HSE12 gives tetragonal Ta7Ru [I4/mmm] a computed VBM–CBM gap of 0.00 eV.
DFT (r2SCAN) predicts that orthorhombic Y3Sc2GaN6 [Pmm2] (remark: doubtful) has an electron band mass of 0.26 m_e.
DFT-PBEsol gives hexagonal PuRu2 [P63/mmc] a ΔEf of -0.19 eV/atom.
DFT (r2SCAN) predicts that Ca2AlGaN2 [I-4m2] has a ΔEf of -0.92 eV/atom.
G0W0+BSE predicts that tetragonal Na2ZnSnSe4 [I-42m] has a refractive index n at 589 nm with electron-hole interaction of 2.819.
DFT (r2SCAN) predicts that orthorhombic Mg2La3LuO8 [Amm2] has an a-axis lattice constant of 5.456 Å, a b-axis length of 5.452 Å, a lattice constant c of 12.29 Å, a density of 6.981 g/cm3 and a mean nearest-neighbour distance of 2.087 Å.
hybrid DFT (HSE06) predicts that cubic Sr6SnO8 [Fm-3m] has a computed minimum direct band gap of 4.038 eV and a hole conductivity effective mass (directional harmonic mean) of 1.255 m_e.
rMS-RPBEl predicts that hexagonal Mo4AuGeC2 [P-6m2] has a ΔEf of -0.02 eV/atom.
DFT (r2SCAN) predicts that hexagonal ZrNi6Zn [P-6m2] has a volume of 12.0 Å³/atom.
SevenNet-l3i5 (machine-learned potential) gives β-Cr2N [P-31m] (at 12 GPa) a volume of 9.4 Å³/atom. In experiments on Cr2N (P-31m) at ambient pressure, the volume is 9.97 Å³/atom (diffraction).
DFT-PBEsol gives orthorhombic BaSrZnP2 [Cmc21] a computed minimum direct band gap of 0.742 eV.
DFT (r2SCAN) predicts that tetragonal CdHfN2 [I41/amd] has a density of 10.43 g/cm3, a mean nearest-neighbour distance of 2.209 Å, an a-axis lattice constant of 4.520 Å, a lattice constant c of 9.936 Å and a ⟨dNN⟩ (Cd site, 6-fold coordination) of 2.447 Å.